Calculated properties

[HSE06] Li2HfWO6 (space group R3, rhombohedral): theoretical min. direct gap = 4.74 eV, theoretical band gap including spin-orbit coupling = 4.53 eV
[HSE06] LiCN2H (space group R3, rhombohedral): theoretical min. direct gap = 5.08 eV
[HSE06] La2Zr3O9 (space group P-1): theoretical min. direct gap = 5.43 eV
[HSE06] CaAgI3 (space group R-3c, rhombohedral): theoretical min. direct gap = 4.15 eV
[HSE06] SrPb2Sb2 (space group P-3m1): theoretical min. direct gap = 0.15 eV, D_calc = 6.73 g/cm3
[HSE06] BaMg2S3 (space group Cc, monoclinic): theoretical min. direct gap = 3.67 eV
[HSE06] matteuccite (NaHSO4·H2O): theoretical min. direct gap = 7.46 eV
[HSE06] Ag3TeCl (space group R3): theoretical min. direct gap = 1.82 eV
[HSE06] full-Heusler Ba2AuSb: theoretical min. direct gap = 1.36 eV, D_calc = 6.95 g/cm3, ΔE vs. competing phases = 12 meV/atom
[r2SCAN+rVV10] B2O3 (space group P63/mcm): theoretical min. direct gap = 7.25 eV
[HSE06] NaMnSb (space group P4/nmm): theoretical min. direct gap = 1.71 eV
[HSE06] NaZnInCl4 (space group Pnma, orthorhombic): theoretical min. direct gap = 4.66 eV
[HSE06] Y2Cl3 (space group C2/m): theoretical min. direct gap = 1.32 eV [experimental value: optical gap = 1.14 eV (at room temperature, from optical reflectance, on a pressed powder)]
[HSE06] TiClF3 (space group I4mm, tetragonal): theoretical min. direct gap = 2.90 eV
[HSE06] MgMo3SeS3 (space group P-1, triclinic): theoretical min. direct gap = 2.19 eV
[HSE06] CsAlMo2O8 (space group P-3m1, trigonal): theoretical min. direct gap = 5.59 eV, D_calc = 3.56 g/cm3, ΔE vs. competing phases = -29 meV/atom
[HSE06] LuHBr2 (space group R3m, rhombohedral): theoretical min. direct gap = 4.71 eV
[r2SCAN] K2ZnO2 (space group I4/mmm, tetragonal): theoretical min. direct gap = 2.52 eV
[r2SCAN] LiHgGaF6 (space group P-31c, trigonal): theoretical min. direct gap = 3.34 eV
[HSE06] ClF (space group P21/c): theoretical min. direct gap = 3.81 eV
[HSE06] AgHg2AlSe4 (space group I-42m, tetragonal): theoretical min. direct gap = 0.98 eV
[HSE06] cotunnite-type SnCl2 (space group Pnma, orthorhombic): theoretical min. direct gap = 4.16 eV, theoretical band gap including spin-orbit coupling = 3.86 eV [experimental value: band gap = 3.9 eV (300 K, diffuse reflectance), band gap = 3.9 eV]
[HSE06] YCuSeS (space group P3m1, trigonal): theoretical min. direct gap = 2.79 eV
[HSE06] Ca3AsCl3 (space group Pm-3m, cubic): theoretical min. direct gap = 2.72 eV
[r2SCAN+rVV10] In3AsSe3 (space group P63mc): theoretical min. direct gap = 1.38 eV
[HSE06] TiWB2O8 (space group I-4, tetragonal): theoretical min. direct gap = 3.47 eV, theoretical band gap including spin-orbit coupling = 3.34 eV
[HSE06] Cs2PtP2 (space group Pmma, orthorhombic): theoretical min. direct gap = 1.84 eV
[HSE06] Na4HgP2 (space group R-3m, rhombohedral): theoretical min. direct gap = 1.77 eV
[r2SCAN] ThW2O8 (space group I4/m): theoretical min. direct gap = 4.63 eV
[HSE06] Li8TiS6 (space group P6_3cm, hexagonal): theoretical min. direct gap = 3.56 eV
[HSE06] Cs2PbGeBr6 (space group P21/m): theoretical min. direct gap = 3.86 eV
[HSE06] Li2ScZrN3 (space group R3m, rhombohedral): theoretical min. direct gap = 3.05 eV